First-principles data

As measured, NiSi (Pnma) has a volume of 12.15 Å³/atom (diffraction).
Q: What does r2SCAN give for NiSi (space group P63/mmc)?
A: The volume is 15.1 Å³ per atom.

Task: estimate the PBEsol result for Ga2InCd3P3Se3 (space group Cm).
Answer: bulk modulus 63 GPa

Task: estimate the rVV10 result for MoSnS4 (space group Cm) (biaxial ε_∥ = +4.5%, (100) plane) (remark: without LO-TO splitting).
Answer: highest zone-center phonon frequency 351 cm⁻¹

Task: estimate the MVS result for SnGe3SeS2Te (space group Pm).
Answer: mean electron effective mass 0.53 electron masses

Q: What does r2SCAN give for Ga2GeSe (space group I-42d)?
A: The density is 5.086 g/cm³, the mean distance to the nearest neighbour is 2.456 Å, the lattice constant a is 5.729 Å, the lattice constant c is 11.58 Å and the mean distance from Ge to its 4 nearest neighbours is 2.420 Å.

Task: estimate the LDA result for TeAsBr (space group P3m1).
Answer: volume 26.7 Å³ per atom

Task: estimate the PBEsol result for GaAl3N3P (space group Amm2).
Answer: lowest optical phonon at the zone centre (negative if imaginary) 98.18 cm⁻¹

Task: estimate the GW (G₀W₀@PBEsol) result for TiSi2C3 (space group P3m1) (P = 20 GPa).
Answer: calculated smallest direct gap 1.830 eV

Task: estimate the HSE06 result for Au2CdZn (space group P4/mmm).
Answer: formation energy -0.24 eV per atom

Task: estimate the MACE-MPA-0 (machine-learned potential) result for SnCdK2O4 (space group I-4) (remark: doubtful: it relaxed to a cell whose proportions differ from the given one's by over 8%).
Answer: bulk modulus 40 GPa

Q: What does HSE06 give for SnSi5 (space group I-4m2) (on the lattice of GeSi5)?
A: The calculated band gap is 0.61 eV.

Task: estimate the HSE12 result for CdAg2GeTe4 (space group I-42m).
Answer: volume 32.2 Å³ per atom

Q: What does HSE06 give for full-Heusler Co2MnSi (remark: without LO-TO splitting)?
A: The highest zone-center phonon frequency is 316 cm⁻¹.

Q: What does r2SCAN give for SnCuF6 (space group P-1) (-3% axial strain in the [010] direction)?
A: The lowest optical phonon at the zone centre (negative if imaginary) is 116.1 cm⁻¹.

Task: estimate the evGW0@r²SCAN result for In3ScO6 (space group R-3).
Answer: calculated smallest direct gap 3.702 eV

Q: What does HSE06 give for Zn2Hg2BeSe5 (space group I-4m2)?
A: The calculated band gap is 1.40 eV.

Q: What does MACE-MPA-0 (machine-learned potential) give for HfLaAs2 (space group R-3m)?
A: The formation energy is -1.28 eV per atom.

Q: What does r²SCAN+D3(BJ) give for Al3InP3As (space group Pmm2) (remark: without LO-TO splitting)?
A: The highest zone-center phonon frequency is 455 cm⁻¹.

Q: What does PET-OMat-S (machine-learned potential) give for SnAgSb (space group P4/nmm)?
A: The formation energy is 0.08 eV per atom.

Task: estimate the PBEsol result for Ga2Cd4AgNaSe8 (space group Pm).
Answer: formation energy -0.58 eV per atom

Task: estimate the rVV10 result for PtLaMg (space group P4/nmm).
Answer: volume 24.4 Å³ per atom

Q: What does r²SCANh give for LiLa2NbO6 (space group P21/c)?
A: The calculated smallest direct gap is 5.015 eV.

Task: estimate the HSE06 result for BiAuPt6 (space group Fm-3m).
Answer: bulk modulus 213 GPa

Q: What does vdW-DF2 give for V5ZrO3 (space group P31m)?
A: The volume is 12.2 Å³ per atom.